Simulation summary

Within DFT-LDA, ordered HfMo0.5W0.5N2 in P-6m2 (superlattice, 1/1 stacking) is found to have a N(E) within ~0.4 eV of EF of 0.454 states/eV per atom. Within rev-vdW-DF2, a nanosheet of GaSe (two monolayers in the same orientation, selenium above selenium) is found to have an interlayer binding energy Eb of the two sheets of 0.159 J m⁻². Within DFT-LDA, a sheet of SnS2 (two layers, parallel, S over S) is found to have a valence band maximum below the vacuum level of 6.79 eV. ThNBr in P4/nmm was studied in DFT-LDA, where its electron effective mass equals 0.79 m₀. Within PBE+D3(BJ), a nanosheet of ordered In0.5Ga0.5Se (parallel-stacked bilayer, Se on top of Ga) (remark: doubtful) is found to have an EA of 4.36 eV. In experiments on Si (Fd-3m), a = 5.43 Å (face-centred cubic) and the density is 2300 kg/m³ (cubic). Within GGA-PBE, diamond cubic Si in Fd-3m is found to have a lattice parameter a of 5.475 angstrom, a crystallographic density Dx of 2.273 g/cm3, a mean nearest-neighbour (NN) spacing of 2.371 angstrom and an average bond length from Si to its 4 closest atoms of 2.371 angstrom. Within PET-OMat-S (machine-learned potential), ordered In0.5Ga0.5N in Pmc21 is found to have a mean atomic volume of 13.8 Å3/atom. In the lab, Cu3Sn (orthorhombic Cu3Ti type, Pmmn) shows a density of 8.9 g/cm³. Within GGA-PBE, Cu3Sn in P63/mmc is found to have a crystallographic density Dx of 8.763 g/cm3, a mean nearest-neighbour (NN) spacing of 2.650 angstrom, a lattice parameter a of 5.611 angstrom, a lattice parameter c of 4.300 angstrom and an average bond length from Cu to its 12 closest atoms of 2.739 angstrom. TaNbW2Ge2Si6 in Pm (1 + 1 superlattice) was studied in PET-MAD-S 1.6 (machine-learned potential), where its Voigt–Reuss–Hill shear modulus equals 146.9 GPa, its E_VRH equals 341.5 GPa, its ν_VRH equals 0.163, its longitudinal sound velocity vl (polycrystalline) equals 6.277 km s⁻¹, its transverse wave speed cT in a polycrystalline solid equals 3.985 km s⁻¹ and its ΘD (elastic) equals 537.6 K. Within rev-vdW-DF2, IrPt in P-6m2 (superlattice, 3/3 stacking) is found to have a N(E) within ~0.4 eV of EF of 1.396 states/eV per atom. ordered In0.5Ga0.5P in Pmc21 (superlattice, 1/1 stacking) was studied in GFN1-xTB (tight binding), where its mean atomic volume equals 24.1 Å3/atom. Within GGA-PBEsol, NbWGeSi3 in Cm is found to have a N(E) within ~0.4 eV of EF of 0.260 states/eV per atom. A nanosheet of GaTe (bilayer, 180° twist, Te above a hollow site) was studied in PBE+D3, where its interlayer binding energy Eb of the two sheets equals 0.261 J m⁻². Within PBE+D3(BJ), a nanosheet of NbS2 is found to have a ΔEf of -1.04 eV/atom. AlInMnNi in P4mm (superlattice, 1/1 stacking) was studied in GGA-PBE, where its crystallographic density Dx equals 7.264 g/cm3, its mean nearest-neighbour (NN) spacing equals 2.589 angstrom, its lattice parameter a equals 2.919 angstrom, its lattice parameter c equals 6.853 angstrom, its average bond length from Al to its 13 closest atoms equals 2.717 angstrom and its average bond length from In to its 13 closest atoms equals 2.885 angstrom. A nanosheet of ordered In0.5Ga0.5S was studied in r²SCAN (remark: doubtful: it includes the strain energy of another functional's geometry), where its ΔEf equals -0.70 eV/atom. TaWSe2S2 in P-6m2 (2 + 2 superlattice) was studied in PBE+D3(BJ), where its mean atomic volume equals 19.2 Å3/atom. Within PBE+D3(BJ), CsMgBr3 in P63/mmc (remark: doubtful: it includes the strain energy of another functional's geometry) is found to have a ΔEf of -1.90 eV/atom. Co3Ag in P63/mmc was studied in GGA-PBE, where its ΔEf equals 0.31 eV/atom. HfWO4 in P21 was studied in MACE-MPA-0 (machine-learned potential), where its mean atomic volume equals 11.8 Å3/atom. Within GGA-PBE, InAlPSb in P3m1 is found to have a lattice parameter a of 4.254 angstrom, a lattice parameter c of 7.134 angstrom, a crystallographic density Dx of 4.375 g/cm3, a mean nearest-neighbour (NN) spacing of 2.584 angstrom and an average bond length from Sb to its 4 closest atoms of 2.735 angstrom. A nanosheet of InS (bilayer, 180° twist, S above a hollow site) was studied in r2SCAN+D3(BJ), where its valence band maximum below the vacuum level equals 6.34 eV. Within GGA-PBEsol, ordered Cd0.5Zn0.5Se0.5S0.5 in Pmm2 (superlattice, 1/1 stacking) is found to have a harmonic mean of the directional hole effective masses of 0.251 m₀. Within AM05, PtPdGeSi in Pm is found to have a N(E) within ~0.4 eV of EF of 0.270 states/eV per atom. In the lab, TaO2F (perovskite-type with empty A site, Pm-3m) shows a band gap of 4.1 eV (powder, diffuse reflectance). Within B3LYP, TaO2F in P4/mmm is found to have a calculated electronic band gap of 3.26 eV. Experimentally, SrTiO3 (Pm-3m) has a formation enthalpy of -1671 kJ/mol (298 K, Kubaschewski's thermochemical tables). SrTiO3 in P4mm was studied in GGA-PBEsol, where its ΔEf equals -3.27 eV/atom. A nanosheet of BiSbSe3 (parallel-stacked bilayer, Se on top of Sb) was studied in PBEsol+D3, where its interlayer binding energy Eb of the two sheets equals 0.411 J m⁻². Within PBEsol+D3(BJ), ordered InP0.5As0.5 in P-4m2 is found to have a bulk modulus of 64 GPa. ordered Na0.5Li0.5AsSe2 in Cm (superlattice, 1/1 stacking) was studied in GGA-PBEsol, where its harmonic mean of the directional hole effective masses equals 0.437 m₀. Within PET-OMAD-S (machine-learned potential), HfNbCN in P3m1 is found to have an elastic stiffness constant C44 of 118.7 GPa, a highest phonon frequency at q = 0 for the cell used in the calculation of 715.9 cm^-1, a ν_VRH of 0.264, a longitudinal sound velocity vl (polycrystalline) of 6.469 km s⁻¹, a transverse wave speed cT in a polycrystalline solid of 3.661 km s⁻¹ and a ΘD (elastic) of 541.7 K. ordered In0.25Ga0.25Al0.5N in Pm (superlattice, 1/1 stacking) was studied in GGA-PBE, where its mean atomic volume equals 12.2 Å3/atom. Within GGA-PBEsol, Ba2AsPBr2 in P1 (superlattice, 3/3 stacking) is found to have an average bond length from P to its 2 closest atoms of 2.716 angstrom.